Simulation summary

Calculations on a free-standing 2D crystal of gallium phosphide (GaP) with HSE06 yield an ionisation energy of 5.8 eV. With RPBE, we obtain for a free-standing 2D crystal of zirconium nitride bromide (ZrNBr) (+2% biaxial strain in its plane) an EA of 4.7 eV. Calculations on Ti3AlN4 (space group Pm-3m) with GFN1-xTB (tight binding) yield a V/N of 8 Å³/atom. With PBE, we obtain for TaV2MoSe6 (space group R3) (+2.25% biaxial strain in the (0001) plane) (remark: doubtful) a V/N of 21 Å³/atom. As measured, In2O3 (R-3c) has a highest zone-centre phonon of 590.3 cm⁻¹ (powder, room-temperature Raman scattering). Calculations on corundum-type indium(III) oxide with PBE (remark: without LO-TO splitting) yield an ω_max(Γ) of 566 cm⁻¹. With PET-OMat-S (machine-learned potential), we obtain for Ba2Al4AsP3 (space group P2_1, no. 4) (-1.5% uniaxial strain along [100], other dimensions held) an E(ε) − E(0) of 1.659 meV atom⁻¹ and a σ_uniaxial (tensile > 0) of -1.387 GPa. With PET-OMat-S (machine-learned potential), we obtain for PtFeNi6 (space group Fm-3m) (+0.75% biaxial strain in the (001) plane) a V/N of 12 Å³/atom. Calculations on MgCoO2 (space group Pmc21) (-1.5% biaxial strain in the (001) plane) with PBEsol yield a distance from O to its farthest first-shell neighbor of 1.978 Å and a lattice strain perpendicular to the (001) planes of 1.700 %. With PBEsol, we obtain for Mn2Fe2Co (space group Cm, no. 8) a lattice parameter a of 8.067 Å, a b of 2.415 Å, a c-axis length of 5.955 Å, a mass density of 9.192 g/cm3, a mean nearest-neighbour (NN) spacing of 2.413 Å and a conventional unit cell angle β of 119.1 degrees. Calculations on rock-salt GeC (space group Fm-3m) with GFN1-xTB (tight binding) yield a V/N of 11 Å³/atom. With MACE-MPA-0 (machine-learned potential), we obtain for RuIrSi4 (space group R-3m, no. 166) (remark: doubtful: it relaxed to a cell whose proportions differ from the given one's by over 8%; without LO-TO splitting) an ω_max(Γ) of 329 cm⁻¹. With PBEsol, we obtain for silver chromite (AgCrO2) (space group R-3m, no. 166) (on the lattice of NaCrO2) a largest local magnetic moment (spin contribution) of 2.817 μB. With PET-OMat-S (machine-learned potential), we obtain for LaBiAl2O6 (space group I-42m, no. 121) a V/N of 11 Å³/atom. Calculations on In3AsSb2 (space group Imm2) (+2.25% biaxial strain in the (001) plane) with PBE yield a min. optical phonon freq. at Γ (imag. as negative) of 41.65 cm⁻¹. Calculations on VHfTaSe6 (space group P3m1, no. 156) (-1.5% biaxial strain in the (0001) plane) with PBE+D3(BJ) yield a V/N of 21 Å³/atom. Calculations on Al4TeSe2S (space group R3m) with PBE+D3(BJ) yield a min. optical phonon freq. at Γ (imag. as negative) of 22.27 cm⁻¹. Calculations on Pb2SeTe (space group P4mm, no. 99) (+0.5% uniaxial strain along [001]) with LDA yield a min. optical phonon freq. at Γ (imag. as negative) of -27.04 cm⁻¹. Calculations on ZrSSe (space group Imma, no. 74) (on the lattice of SnSSe) with PBE yield a mean nearest-neighbour (NN) spacing of 2.631 Å and a mean distance between the zirconium site and the 6 closest atoms of 2.654 Å. With RPBE, we obtain for VW2 (space group Fmmm, no. 69) (+1.6% biaxial strain in the (001) plane) a V/N of 16 Å³/atom. Calculations on hcp iron (space group P6_3/mmc, no. 194) (-1.5% uniaxial strain along [11-20]) with PBE (remark: doubtful; without LO-TO splitting) yield an ω_max(Γ) of 323 cm⁻¹. With PET-MAD-S 1.6 (machine-learned potential), we obtain for PbSnC2 (space group P3m1, no. 156) (remark: without LO-TO splitting) an ω_max(Γ) of 621 cm⁻¹. Calculations on CaLa2VO6 (space group R-3, no. 148) with PBE+U yield a V/N of 14 Å³/atom. With PBEsol, we obtain for Nb3WO8 (space group C2/m) (-0.75% uniaxial strain along [010]) a V/N of 11 Å³/atom. With PBE, we obtain for Pr2NiAs2 (space group P63/mmc) a V/N of 23 Å³/atom. With PBEsol, we obtain for InCuO (space group Aem2, no. 39) a computed bandgap energy of 0.0 eV. With LDA, we obtain for MgHg3Se2Te2 (space group P3m1, no. 156) a computed bandgap energy of 0.0 eV. With PBE, we obtain for Sr2ScTaO6 (space group P4/mmm) a computed minimum vertical band gap of 1.605 eV. Calculations on ScGaB2N4 (space group P-42m, no. 111) with PET-OMat-S (machine-learned potential) yield a formation enthalpy of -0.6 eV/atom. With PET-OMat-S (machine-learned potential), we obtain for a free-standing 2D crystal of Sb2SeTe2 (+2.25% biaxial strain in its plane) an E(ε) − E(0) of 6.820 meV atom⁻¹ and an average in-plane stress σ2D (+ tensile, − compressive) of 1.477 N/m. Calculations on a sheet of WMoS4 with LDA yield an EA of 4.2 eV. Calculations on Ga3AlO6 (space group R3, no. 146) with PBE yield a V/N of 10 Å³/atom. Calculations on ScBa2TaO6 (space group Pmm2) with r²SCAN yield a lattice parameter a of 4.105 Å, a b of 8.322 Å, a c-axis length of 4.130 Å, a mass density of 7.022 g/cm3 and a mean nearest-neighbour (NN) spacing of 2.160 Å.